Ni3Fe4(PO4)6 (P-1): calculated and measured properties

Volume. Calculations give 10.92 Å³/atom with r2SCAN+U. Measurements give 11.16 Å³/atom (293 K, diffraction).